hybrid DFT (HSE06) predicts that the (010) surface plane of Al3In2P3As2 (space group Cm, #8) (film thickness 4.0 Å) has a calculated lowest direct band-gap energy E_dir of 2.768 eV.
hybrid DFT (HSE06) gives the (10-10) surface plane of beta-SrCN2 (space group R-3m, #166) (film thickness 6.8 Å) a calculated lowest direct band-gap energy E_dir of 2.850 eV.
DFT-PBEsol predicts that the (11-20) surface plane of Ga5NP3As (space group R3m, #160) (film thickness 3.8 Å) has a calculated lowest direct band-gap energy E_dir of 2.158 eV.
DFT (r2SCAN) gives lanthanum oxide (LaO2) (space group Immm, #71) a calculated lowest direct band-gap energy E_dir of 3.401 eV.
Measurements on bulk TaNO (C2/m) find a smallest direct gap of 2.59 eV (powder, optical). hybrid DFT (HSE06) predicts that the (110) surface plane of TaNO (space group I4_1md, #109) (film thickness 9.7 Å) has a calculated lowest direct band-gap energy E_dir of 3.196 eV.
hybrid DFT (HSE06) gives the (010) surface of Cd2HgTe3 (space group Cmc21) (11.9 Å film) a calculated lowest direct band-gap energy E_dir of 1.638 eV.
HSEsol predicts that the (11-20) surface plane of magnesium actinium rhenium oxide (MgAcReO6) (space group P312, #149) (film thickness 10.5 Å) has a calculated lowest direct band-gap energy E_dir of 2.036 eV.
hybrid DFT (HSE06) gives the (010) surface plane of Ga4BNP4 (space group Cm, #8) (film thickness 5.4 Å) a calculated lowest direct band-gap energy E_dir of 1.295 eV.
DFT-PBEsol gives the (110) surface of SrAgBi (space group F-43m) (10.0 Å film) a calculated lowest direct band-gap energy E_dir of 0.299 eV.
HSE06+D3 gives a free-standing 2D crystal of BiSb3Se4Te2 (space group Cm, #8) (3-layer stack) (remark: doubtful: the cell may not be fully relaxed) a calculated lowest direct band-gap energy E_dir of 1.059 eV.
hybrid DFT (HSE06) gives copper cadmium indium sulfide (CuCd2InS4) (space group I-42m, #121) a calculated lowest direct band-gap energy E_dir of 1.484 eV.
TASK predicts that the (010) surface plane of Hg4CdSTe4 (space group Imm2, #44) (film thickness 11.3 Å) has a calculated lowest direct band-gap energy E_dir of 1.233 eV.
optB88-vdW predicts that the (010) surface plane of ZnSiO3 (space group Pnc2, #30) (film thickness 3.6 Å) has a calculated lowest direct band-gap energy E_dir of 2.620 eV.
N12-SX gives the (0001) surface of Cs2CeCl6 (space group P-3m1) (18.0 Å film) a calculated lowest direct band-gap energy E_dir of 3.990 eV.
hybrid DFT (HSE06) gives the (11-20) surface plane of Al3InN2P2 (space group P3m1, #156) (film thickness 7.0 Å) a calculated lowest direct band-gap energy E_dir of 1.659 eV.
evGW0@r2SCAN predicts that a free-standing 2D crystal of LiO2Cl (space group P4_2/ncm, #138) (1L) (remark: doubtful) has a calculated lowest direct band-gap energy E_dir of 7.711 eV.
hybrid DFT (HSE06) predicts that K5H3F2 (space group C2/m, #12) has a calculated lowest direct band-gap energy E_dir of 5.192 eV.
hybrid DFT (HSE06) predicts that the (11-20) surface of LuCuO2 (space group R-3m) (5.1 Å film) has a calculated lowest direct band-gap energy E_dir of 3.069 eV.
HSE12s gives the (110) surface plane of cadmium zinc sulfide (CdZnS2) (space group I-42d, #122) (film thickness 6.0 Å) a calculated lowest direct band-gap energy E_dir of 3.158 eV.
r2SCAN+D3(BJ)-ATM gives the (100) surface plane of Al2GaBN4 (space group I-4, #82) (film thickness 10.6 Å) (remark: doubtful: the gap is so narrow that the bands may be crossed or inverted) a calculated lowest direct band-gap energy E_dir of 0.237 eV.
HISS+SOC gives a free-standing 2D crystal of ZrS2I2 (space group C2/m, #12) (2-layer stack) a calculated lowest direct band-gap energy E_dir of 2.598 eV.
HSE12s gives intermetallic Li2BaSrBi2 (space group P-3m1, #164) a calculated lowest direct band-gap energy E_dir of 1.138 eV.
r2SCAN+SOC gives a free-standing 2D crystal of Mo3S5Te (space group Cm, #8) (2-layer stack) a calculated lowest direct band-gap energy E_dir of 0.943 eV.
optB88-vdW gives the (110) surface plane of Rb2SiF6 (space group Fm-3m, #225) (film thickness 8.9 Å) a calculated lowest direct band-gap energy E_dir of 6.868 eV.